Simulation summary

Within rVV10, NbS2 (R-3m) (-3% uniaxial strain along [11-20], other dimensions held) is found to have a calculated Eg of 0.0 eV. Experiment gives unstrained NbS2 (P63/mmc) a band gap of 0 eV (a metal, no gap).
Within r2SCAN+D3(BJ), C8H12S4 (P-1) (at 1.5 GPa) is found to have a calculated Eg of 1.5 eV.
Within r2SCAN, In₅Ga₂PSb₆ (R3m) (+2% biaxial strain in the (0001) plane, other dimensions held) is found to have a calculated Eg of 0.0 eV.
AlBN₂ (P3m1) (+1.5% biaxial strain in the (0001) plane, other dimensions held) was studied in PBE0, where its calculated Eg equals 6.4 eV.
Within HSE06, VRh (P4/mmm) (+1% uniaxial strain along [100]) is found to have a calculated Eg of 0.0 eV.
Within PBEsol, CdSnP₂ (Pmn2₁) (remark: doubtful: it relaxed to a cell whose proportions differ from the given one's by over 8%) is found to have a calculated Eg of 0.0 eV. Measurements on CdSnP2 (chalcopyrite, I-42d) find a band gap of 1.17 eV (298 K, direct).
C5H6N2O4 (P-1) (+3% biaxial strain in the (010) plane, other dimensions held) was studied in HSE06+D3, where its calculated Eg equals 5.0 eV.
AsSbSeTe₂ (C2) (at 1 GPa) was studied in HSE06, where its calculated Eg equals 0.0 eV.
ordered Hf₀.₂Zr₀.₈N (I4/mmm) was studied in AM05, where its calculated Eg equals 0.0 eV.
CoNiGe2Si2 (R3m) (+1% biaxial strain in the (0001) plane) was studied in vdW-DF2, where its calculated Eg equals 0.0 eV.
CsYHgSe3 (Cmcm) was studied in AM05, where its calculated Eg equals 1.4 eV. Experiment gives CsYHgSe3 (Cmcm) a band gap of 2.54 eV (single crystal, (001) face, single-crystal optical absorption).
NiAs-type NbS (started as NiAs type) was studied in HSEsol, where its calculated Eg equals 0.0 eV.
MnCoSe₂ (P4̄m2) was studied in HSE06 (remark: doubtful), where its calculated Eg equals 0.4 eV.
YScGe₂O₇ (C2) was studied in HSEsol, where its calculated Eg equals 5.8 eV.
Ti2PSb (P63/mmc) (+2% uniaxial strain along [11-20], other dimensions held) was studied in LDA+SOC, where its calculated Eg equals 0.0 eV.
Within TM, Cd₂Si (Fm3̄m) is found to have a calculated Eg of 0.0 eV.
Within PBEsol+DMFT, half-Heusler TiPtGe (F4̄3m) (+3.6% shear strain between [001] and [110]) is found to have a calculated Eg of 0.7 eV.
InGaSSe2 (P3m1) (on the lattice of InSbSSe2) was studied in HSE12s, where its calculated Eg equals 0.7 eV.
PPbF₇ (P1̄) was studied in HISS, where its calculated Eg equals 7.9 eV.
Within optB86b-vdW, ZnGaSnSb3 (Imm2) is found to have a calculated Eg of 0.0 eV.
Within r2SCAN, Ta₂TiSi₃C₆ (P3m1) (+2% biaxial strain in the (11-20) plane) is found to have a calculated Eg of 0.0 eV.
Hg4ZnSeTe4 (R3m) was studied in PBE0-1/3, where its calculated Eg equals 1.0 eV.
Nb3TeSe5 (Cm) was studied in BEEF-vdW, where its calculated Eg equals 0.0 eV.
Ir4Sb4SeS3 (R3) was studied in rSCAN, where its calculated Eg equals 1.6 eV.
Within r2SCAN, CoNi₃SiGe (P6̄m2) is found to have a calculated Eg of 0.0 eV.
ordered AlP₀.₂₅As₀.₇₅ (Amm2) (on the lattice of Ga4PAs3) was studied in B3PW91, where its calculated Eg equals 2.6 eV.
Within rSCAN, TlNbF₈ (Amm2) is found to have a calculated Eg of 2.3 eV.
SnPbGe₄Si₁₀ (Amm2) (+0.75% biaxial strain in the (010) plane) was studied in GW (G0W0 from r2SCAN), where its calculated Eg equals 0.8 eV.
1T-PtS₂ (P3̄m1) was studied in GLLB-SC, where its calculated Eg equals 1.0 eV. In the lab, PtS2 (P-3m1) shows a band gap of 0.7 eV (powder, quoted from Hulliger).
Within HSE06+D3(BJ), TiSn2S2Te2Se2 (C2/m) (-1% biaxial strain in the (100) plane) is found to have a calculated Eg of 0.0 eV.
Within HSE06, Ti₈MnWCo₂ (C2/m) is found to have a calculated Eg of 0.0 eV.
C7H6Bi2 (P21) was studied in r2SCAN+D3(BJ), where its calculated Eg equals 1.2 eV.